TiNa2O2S [C2/c] was studied in hybrid DFT (HSE06), where its V/N equals 17.2 Å^3/atom. Within DFT (r2SCAN), ZnCa2H6 [Fm-3m] is found to have a V/N of 10.0 Å^3/atom. NaKSb2S4 [P-1] was studied in r2SCAN+rVV10, where its V/N equals 26.0 Å^3/atom. Within r2SCAN+U, Li2VO3 [C2/m] is found to have a V/N of 8.6 Å^3/atom. Within DFT (PBEsol), CaLiF3 [Pm-3m] is found to have a V/N of 10.1 Å^3/atom. MoTeO6 [P1] (NM calculation) was studied in DFT (r2SCAN), where its V/N equals 12.1 Å^3/atom. Ag4SrAs2 [R-3m] was studied in DFT (r2SCAN), where its V/N equals 21.0 Å^3/atom. SnBaS2 [P2_1/c] was studied in r2SCAN+rVV10, where its V/N equals 28.1 Å^3/atom. When it is measured, the volume is 28.57 Å³/atom (diffraction). SnKClF2 [P2_1/m] was studied in r2SCAN+rVV10, where its V/N equals 22.6 Å^3/atom. Within DFT (r2SCAN), Hg2Na3 [P4_2/mnm] is found to have a V/N of 27.1 Å^3/atom. In experiments on Hg2Na3 (P42/mnm), the volume is 28.31 Å³/atom (diffraction). SrTlI3 [R-3] was studied in r2SCAN+rVV10, where its V/N equals 46.8 Å^3/atom. Within r2SCAN+rVV10, GaRhTiMg [F-43m] is found to have a V/N of 14.8 Å^3/atom. Al2PdSr [Cmcm] was studied in DFT (r2SCAN), where its V/N equals 22.5 Å^3/atom. Within r2SCAN+rVV10, K4Te3 [R-3m] is found to have a V/N of 42.4 Å^3/atom. Within hybrid DFT (HSE06), KCN [R3m] is found to have a V/N of 20.1 Å^3/atom. Within DFT (r2SCAN), Os2SrGe2 [I4/mmm] is found to have a V/N of 19.1 Å^3/atom. Within DFT (r2SCAN), Al2AgLi [Fm-3m] is found to have a V/N of 15.5 Å^3/atom. Within r2SCAN+rVV10, GaCdSbTe [R3m] is found to have a V/N of 31.3 Å^3/atom. Ga4Zr5 [P6_3/mcm] was studied in DFT (r2SCAN), where its V/N equals 19.4 Å^3/atom. ScLaSe3 [Cmcm] was studied in rev-vdW-DF2, where its V/N equals 24.9 Å^3/atom. Within hybrid DFT (HSE06), ordered Mg0.5Cd0.5As2 [F222] is found to have a V/N of 24.7 Å^3/atom. Nb4C3S [R-3m] was studied in DFT (r2SCAN), where its V/N equals 12.5 Å^3/atom. Within r2SCAN+rVV10, NaGaI3Br [P21/c] is found to have a V/N of 37.7 Å^3/atom. BeCuKCl4 [I-4] was studied in DFT (r2SCAN), where its V/N equals 24.2 Å^3/atom.